Compound; Space group; Case; expt.; Method; Calculated E_g (direct) [eV]
As₂Se₃; -; 2D sheet, +0.8% uniaxial strain along the shortest lattice vector; -; HSE06@PBE; 2.462
WS₂; P6₃/mmc; (0001) plane strained biaxially by -2%; unstrained WS2 (P63/mmc): smallest direct gap 1.97 eV (spectroscopic ellipsometry); GW (G0W0@PBE); 2.811
Mg₄Se₃Te; P3m1; -; -; DFT (LDA); 1.394
Ba₂TiSnO₆; Amm2; ε_[100] = +1.6%, uniaxial; -; DFT-HSE06; 4.038